Simulation summary

Compound	Space group	Theory	Mean atomic volume [Å³ per atom]	observed
TiMgO3	No. 12	PBE	10.7	TiMgO3 (R-3): volume = 10.26 Å³/atom (diffraction)
FeCoTe2	Imm2	SevenNet-l3i5 (machine-learned potential)	17.4	-
InPd3Au	No. 8	SevenNet-l3i5 (machine-learned potential)	17.2	-
In2VMn3B4	No. 8	PBEsol	10.5	-
Au	Im-3m	PBEsol	17.0	Au (Fm-3m): volume = 16.88 Å³/atom (293 K, diffraction)
Al	No. 166	r²SCAN	23.3	Al (Fm-3m): volume = 16.41 Å³/atom (diffraction)
TaTiO4	No. 123	MACE-MPA-0 (machine-learned potential)	10.1	-
Al2YLaO6	No. 123	SevenNet-0 (machine-learned potential)	10.7	-
Ca12N4As3P	No. 6	PET-MAD-S 1.6 (machine-learned potential)	21.2	-
HfPbGeSiO8	P-1	LDA	10.6	-
TiTl2F6	No. 164	AM05	16.6	-
wurtzite SiGe	P63mc	PBEsol	21.4	-
ordered HfSe0.75S1.25	No. 8	PBE+D3(BJ)	22.7	-
ZrTaCN	No. 156	SevenNet-l3i5 (machine-learned potential)	12.3	-
NiTiGe	No. 62	PBEsol	13.5	-
ordered Hf0.5Ti0.5Si2	No. 13	PBEsol	14.8	-